First-principles data

OFR2 run on Ni2P (dinickel phosphide) (Fm-3m, No. 225) finished: density of states within about 0.2 eV of the Fermi level = 0.820 states/eV per atom, mean Fermi velocity = 4.456 10⁵ m/s
HISS run on MoRh2Al (I4/mmm, No. 139) finished: net moment = 0.21 μB per atom
rigid-ion Morse (force field) run on LiNbO3-type ZnGeO3 (R3c) finished: energy relative to the R-3 structure = -25.33 meV/atom
SevenNet-0 (machine-learned potential) run on La2Pd2PAsO2 (P4mm, No. 99) (remark: doubtful: it relaxed to a cell whose proportions differ from the given one's by over 8%) finished: volume = 19.0 Å³ per atom
r2SCAN meta-GGA run on Ni3Ag3O4 (R-3m, No. 166) finished: energy of formation = -0.20 eV per atom
MS0 run on FeNiP (P-62m, No. 189), +3.6% shear deformation between [11-20] and [0001] finished: net moment = 0.62 μB per atom
r2SCAN+D3(BJ) run on Al2O3 (P63/mmc) finished: energy of formation = -3.25 eV per atom [experiment: Al2O3 (phase not stated): formation enthalpy = -1676 kJ/mol, or -3.474 eV/atom (298.15 K)]
DFT (PBEsol) run on TiRu2RhAl2 (Cmmm, No. 65), uniaxial [010] strain of +2.4% finished: volume = 13.6 Å³ per atom
rMGGAC run on GaAl2N3 (Imm2, No. 44) (remark: doubtful: the run may have ended in a false, metastable or unconverged electronic or spin state) finished: theoretical smallest direct gap = 4.153 eV [experiment: GaAl2N3 (alloy, P63mc): band gap = 4.87 eV (film, optical transmittance and reflectance)]
HSE06 hybrid DFT run on InCuHfSe3 (Cmcm) finished: mean electron mass = 0.40 electron masses
HSE06 hybrid DFT run on Cr2P2O7 (C2/m) (remark: not the ground state) finished: theoretical band gap = 4.03 eV
HSE06 hybrid DFT run on HfSTe (P-3m1, No. 164) finished: density of states within about 0.2 eV of the Fermi level = 0.202 states/eV per atom